{"formula": "Ba3Er2P4S16", "sg": "Pbcn", "xc": "PBE+D3", "remark": "4f levels left out", "computed min. direct gap [eV]": 2.31}
{"formula": "CsCl-type thallium bromide", "sg": "Pm-3m", "experiment": "electronic permittivity = 5.34 (cubic)", "xc": "HSE06", "ion-clamped dielectric constant": 5.14}
{"formula": "copper iron selenide", "sg": "P-42m", "experiment": "CuFeSe2 (P-42c): volume = 21.12 Å³/atom (diffraction)", "xc": "BLYP", "mean atomic volume [Å^3/atom]": 23.6}
{"formula": "stannite copper cadmium tin selenide", "experiment": "volume = 24.26 Å³/atom (diffraction)", "xc": "r²SCAN+D3", "mean atomic volume [Å^3/atom]": 24.1}
{"formula": "Fe3Al2Si4", "sg": "Cmcm", "xc": "r2SCAN", "binding energy per atom relative to free atoms [eV per atom]": 4.68}
{"formula": "akimotoite (magnesium metasilicate)", "sg": "R-3", "experiment": "formation enthalpy = -1490 kJ/mol (ilmenite, 298 K)", "xc": "RPBE", "ΔH_f [eV per atom]": -2.48}
{"formula": "beryllium aluminate", "sg": "Pnma", "case": "on the r2SCAN structure", "xc": "r²SCAN with independent particles and HSE06's gap", "ion-clamped dielectric constant": 2.86}
{"formula": "Cs2TlAgBr6", "sg": "Fm-3m", "xc": "HSEsol", "ΔH_f [eV per atom]": -1.15}
{"formula": "B1 yttrium nitride", "experiment": "band gap = 1.5 eV", "xc": "optB86b-vdW", "computed E_gap [eV]": 0.18}
{"formula": "Y5Pb3", "sg": "P63/mcm", "experiment": "formation enthalpy = -518.4 kJ/mol, or -0.6716 eV/atom (high-temperature direct synthesis calorimetry)", "xc": "LDA", "ΔH_f [eV per atom]": -0.68}
{"formula": "B2 ErAu", "experiment": "volume = 21.94 Å³/atom (diffraction)", "xc": "HSE06+D3", "mean atomic volume [Å^3/atom]": 21.2}
{"formula": "tetragonal potassium azide", "experiment": "electronic permittivity = 2.3", "xc": "r²SCAN0", "ion-clamped dielectric constant": 2.41}
{"formula": "orthorhombic strontium plumbate", "case": "on the r2SCAN structure", "experiment": "band gap = 1.76 eV (optical)", "xc": "r²SCANh", "computed E_gap [eV]": 1.44}
{"formula": "half-Heusler TiPtSn", "sg": "F-43m", "xc": "PET-OMATPES (a learned potential that was trained on r²SCAN), at its own relaxed structure and not DFT's", "ΔH_f [eV per atom]": -0.94}
{"formula": "spinel trinickel tetrasulfide", "experiment": "formation enthalpy = -301.11 kJ/mol (298 K)", "xc": "r2SCAN", "ΔH_f [eV per atom]": -0.49}
{"formula": "Mn5Si3O12", "sg": "Ia-3d", "experiment": "bulk modulus = 151.6 GPa (garnet, single crystal, K0' = 6.4, high-pressure X-ray diffraction)", "xc": "LDA", "bulk modulus [GPa]": 155}